formula  symmetry  functional  volume [A^3/atom]  measured
BiTe  Fm-3m  r²SCAN+rVV10  33.3  volume = 33.85 Å³/atom (diffraction)
ScTa5Pt2  P-4m2  GGA-PBE  17.6  -
anti-K2NiF4-type K4OBr2  -  GGA-PBE  32.7  volume = 31.25 Å³/atom (diffraction)
Bi2MnFeO6  Pc  r²SCAN+U  12.5  -